Task: estimate the revPBE result for YNaTe4O10 [P42/nbc, tetragonal].
Answer: heat of formation -1.43 eV/atom

Q: What does HSE06, corrected for spin-orbit coupling give for chalcopyrite GaLiTe2?
A: The heat of formation is -0.75 eV/atom.

Q: What does B3LYP give for TiBaSi3O9 [P-6c2, hexagonal]?
A: The heat of formation is -3.21 eV/atom.

Q: What does r2SCAN meta-GGA give for Sn2ZnNa2S6 [Fdd2, orthorhombic]?
A: The heat of formation is -0.86 eV/atom.

Q: What does r2SCAN meta-GGA give for Sr3Cu2Sc2O5S2 [I4/mmm]?
A: The heat of formation is -2.66 eV/atom.

Q: What does GGA-PBEsol give for KInS2 [C2/c]?
A: The heat of formation is -0.96 eV/atom.

Q: What does LAK give for Fe4O5 [Cmcm]?
A: The heat of formation is -1.63 eV/atom.

Q: What does optB86b-vdW give for CaGeO3 perovskite [Pnma, orthorhombic]?
A: The heat of formation is -2.45 eV/atom.
Experiment gives CaGeO3 (triclinic, P-1) a formation enthalpy of -1285.3 kJ/mol (298 K).

Q: What does PBE+U give for spinel Co2ZnO4?
A: The heat of formation is -1.44 eV/atom.

Task: estimate the B3LYP result for NaCl-type LiBr.
Answer: heat of formation -1.75 eV/atom
Experimentally, it has a formation enthalpy of -87.1 kcal/mol, or -1.89 eV/atom (298 K, relative to gaseous bromine).

Q: What does revPBE give for CrB-type NiZr?
A: The heat of formation is -0.47 eV/atom.
As measured, it has a formation enthalpy of -101 kJ/mol (298 K, direct synthesis calorimetry).

Q: What does HSE06+D3 give for NbGdBa2O6 [I4/m, tetragonal]?
A: The heat of formation is -3.26 eV/atom.

Q: What does vdW-DF-cx give for BeI2 [I41/acd, tetragonal]?
A: The heat of formation is -0.56 eV/atom.
Measurements on BeI2 (phase not stated) find a formation enthalpy of -192.5 kJ/mol (298.15 K).

Task: estimate the optB88-vdW result for 3R-ZrCl2.
Answer: heat of formation -1.94 eV/atom
When ZrCl2 (phase not stated) is measured, the formation enthalpy is -502 kJ/mol (298.15 K).

Task: estimate the rev-vdW-DF2 result for C15 Pt2Ho.
Answer: heat of formation -1.13 eV/atom

Task: estimate the RPBE result for VMgLiO4 [Cmcm, orthorhombic].
Answer: heat of formation -2.40 eV/atom